First-principles data

Compound, Space group, Case, Functional, Remark, Result, lab value
tetragonal Ag3F7Ni2, I4/mmm, at 16 GPa, PBEsol, -, V/N 11.2 Å³ per atom, -
Co3FeAl4, P4/mmm, -, PBEsol+SOC, -, net spin moment 0.03 μ_B/atom, -
hexagonal BaCdHN, P6_3mc, -, r2SCAN, -, V/N 18.9 Å³ per atom, -
rhombohedral ordered In0.6Al0.4P, R3m, -, PET-OMat-S (machine-learned potential), -, E_f -0.36 eV per atom, -
triclinic BiCuO8W2, P1, at 5 GPa, HSE06, -, calculated lowest direct bandgap 2.007 eV, "BiCuO8W2 (P1) at ambient pressure: smallest direct gap = 1.95 eV (powder, optical absorption)"
monoclinic GaSbSe3, Cc, -, PBEsol, -, me* 0.39 mₑ, -
RbSnTe2, I4/mcm, on the lattice of KSnTe2, r2SCAN, -, mean nearest-neighbor separation 3.123 Å; average Rb-site bond length (10 nearest neighbors) 3.704 Å, -
orthorhombic CoNi4Ru3, Cmm2, -, PBEsol, -, electronic DOS in a window of about ±0.2 eV centered on the Fermi energy 1.295 states/eV per atom; spin polarisation near the Fermi level 0.28 %; max. atomic spin moment ms 0.957 Bohr magnetons, -
tetragonal ordered ZnSe0.2Te0.8, I-4, -, PBEsol, -, unit-cell edge length a 9.458 Å; unit-cell edge length c 5.981 Å; ρ_calc 5.688 g/cm^3; mean nearest-neighbor separation 2.540 Å, -
hexagonal Co7Mn, P-6m2, -, SCAN+rVV10, doubtful: it includes the strain energy of another functional's geometry, E_f 0.09 eV per atom, -
Zn3PbTe4, P-43m, on the lattice of Cd3PbTe4, PBEsol, -, GH 7.50 GPa; Young's modulus (Voigt–Reuss–Hill average) 19.92 GPa; stiffness matrix element C11 32.04 GPa; stiffness matrix element C12 12.95 GPa; stiffness matrix element C44 6.38 GPa; polycrystalline Poisson's ratio ν (Hill average) 0.328, -
monoclinic Ga5Hf4Zn2, P2/m, -, r2SCAN+SOC, -, electronic DOS in a window of about ±0.4 eV centered on the Fermi energy 0.380 states/eV per atom, -
monoclinic Cu2GeHgSeTe3, Cm, in the Cu2HgGeSTe3 lattice, HSE06, doubtful, calculated lowest direct bandgap 0.516 eV, -
tetragonal Au5SiZn4, P4/mmm, -, PET-OMat-S (machine-learned potential), -, stiffness matrix element C11 104.9 GPa; stiffness matrix element C12 105.2 GPa; stiffness matrix element C13 106.6 GPa; stiffness matrix element C33 116.3 GPa; stiffness matrix element C44 22.73 GPa, -
tetragonal Co2HfP2, I4/mmm, -, WC, -, V/N 12.4 Å³ per atom, -
rhombohedral CdMg4Pd3, R-3m, -, HSE06, -, E_f -0.67 eV per atom, -
rhombohedral Ag3Cu3Sn2, R3m, -, PET-MAD-S 1.6 (machine-learned potential), -, V/N 16.5 Å³ per atom, -
AuNa2AsS4, Pmn21, on the lattice of AgNa2AsS4, TASK, -, me* 0.56 mₑ, -
monoclinic Cu2GeSTe3Zn, Cm, -, r2SCAN, -, shortest Cu nearest-neighbour distance 2.271 Å; longest center-to-vertex distance in the Cu coordination polyhedron 2.584 Å, -
UCuP2, I4/mmm, +1.5% biaxial strain in the (001) plane, HSE06, doubtful, strain energy per atom 4.693 meV per atom; mean biaxial stress (tension positive) 2.752 GPa, -
tetragonal BaO6V4, P4/mmm, -, SevenNet-l3i5 (machine-learned potential), -, GH 81.13 GPa; Young's modulus (Voigt–Reuss–Hill average) 193.2 GPa; stiffness matrix element C11 268.0 GPa; stiffness matrix element C12 41.79 GPa; stiffness matrix element C13 23.22 GPa; stiffness matrix element C33 230.2 GPa, -
orthorhombic C3CrTaTi, Imm2, in the CrZrTaC3 lattice, PBEsol, -, net spin moment 0.33 μ_B/atom, -
rhombohedral C3Ta2VW, R3m, -, RPA@r2SCAN, -, E_f -0.47 eV per atom, -
CrPt3As2, Ibam, -, PET-OMat-S (machine-learned potential), not the ground state; without LO-TO splitting, ω_max(Γ) 266 cm-1, -